{"compound": "rhombohedral Sc2GaAlO6", "space_group": "R3", "method": "MS2", "remark": "doubtful: it includes the strain energy of another functional's geometry", "formation energy from the elements [eV per atom]": -3.03}
{"compound": "orthorhombic TiSi2O6", "space_group": "C222", "method": "PBEsol", "formation energy from the elements [eV per atom]": -2.92}
{"compound": "rhombohedral HgGaSn2O6", "space_group": "R3", "method": "SevenNet-0 (machine-learned potential)", "formation energy from the elements [eV per atom]": -1.32}
{"compound": "orthorhombic RbMnZrF7", "space_group": "Cmcm", "method": "PBE+U", "formation energy from the elements [eV per atom]": -3.62}
{"compound": "TaNbP2", "space_group": "P3m1", "method": "PBE", "formation energy from the elements [eV per atom]": -0.19}
{"compound": "monoclinic Cu2CdZnO4", "space_group": "Pm", "method": "PBE", "formation energy from the elements [eV per atom]": -0.76}
{"compound": "antiperovskite Fe4N", "method": "PBE", "remark": "doubtful: it includes the strain energy of another functional's geometry", "formation energy from the elements [eV per atom]": -0.05, "measured": "formation enthalpy -10.89 kJ/mol (powder, 298 K, literature value from thermochemical tables)"}
{"compound": "MgZn3Te4", "space_group": "P3m1", "method": "optB88-vdW", "formation energy from the elements [eV per atom]": -0.57}
{"compound": "orthorhombic Sn2GeC", "space_group": "Pmm2", "method": "PBE+D3(BJ)", "formation energy from the elements [eV per atom]": 0.58}
{"compound": "tetragonal SnMgO2", "space_group": "P4mm", "method": "PBE+D3", "remark": "doubtful: it includes the strain energy of another functional's geometry", "formation energy from the elements [eV per atom]": -1.78}
{"compound": "trigonal MoSi3C4", "space_group": "P3m1", "method": "r2SCAN", "formation energy from the elements [eV per atom]": -0.03}
{"compound": "rhombohedral Zr2VWMn4", "space_group": "R-3m", "method": "AM05", "remark": "doubtful: it includes the strain energy of another functional's geometry", "formation energy from the elements [eV per atom]": -0.09}
{"compound": "Sr2GaVO6", "space_group": "P4/mmm", "method": "PBEsol", "formation energy from the elements [eV per atom]": -2.63}
{"compound": "monoclinic ZrTiO4", "space_group": "P21/m", "method": "SevenNet-l3i5 (machine-learned potential)", "formation energy from the elements [eV per atom]": -3.13, "measured": "ZrTiO4 (Pbcn): formation enthalpy -2024.1 kJ/mol (298 K)"}
{"compound": "rhombohedral SrPbS2", "space_group": "R-3m", "method": "PBEsol", "formation energy from the elements [eV per atom]": -1.36}
{"compound": "tetragonal Pt2Cu3Al5", "space_group": "P4/mmm", "method": "SevenNet-l3i5 (machine-learned potential)", "formation energy from the elements [eV per atom]": -0.53}
{"compound": "rock salt CsBr", "space_group": "Fm-3m", "method": "WC", "formation energy from the elements [eV per atom]": -1.91, "measured": "CsBr (CsCl type, Pm-3m): formation enthalpy -94.3 kcal/mol (298 K)"}
{"compound": "SnBiScTe4", "system": "sheet", "method": "MACE-MPA-0 (machine-learned potential)", "formation energy from the elements [eV per atom]": -0.60}
{"compound": "B2 CoFe", "space_group": "Pm-3m", "method": "PBEsol", "formation energy from the elements [eV per atom]": -0.03}
{"compound": "orthorhombic MnAs", "space_group": "Pnma", "method": "LDA", "formation energy from the elements [eV per atom]": -0.28, "measured": "MnAs (P63/mmc): formation enthalpy -59 kJ/mol (single crystal, 298.15 K)"}
{"compound": "Nb2Mo2S5Se3", "space_group": "P3m1", "method": "PBE+D3(BJ)", "formation energy from the elements [eV per atom]": -0.93}
{"compound": "orthorhombic Ti3N2O3", "space_group": "Cmc21", "method": "PBEsol", "formation energy from the elements [eV per atom]": -2.42}
{"compound": "RbNaO8Br2", "space_group": "R3m", "method": "MACE-MPA-0 (machine-learned potential)", "remark": "doubtful: it includes the strain energy of another functional's geometry", "formation energy from the elements [eV per atom]": -0.44}
{"compound": "cubic MgZnO2", "space_group": "Fd-3m", "method": "r2SCAN", "remark": "doubtful: it includes the strain energy of another functional's geometry", "formation energy from the elements [eV per atom]": -2.29}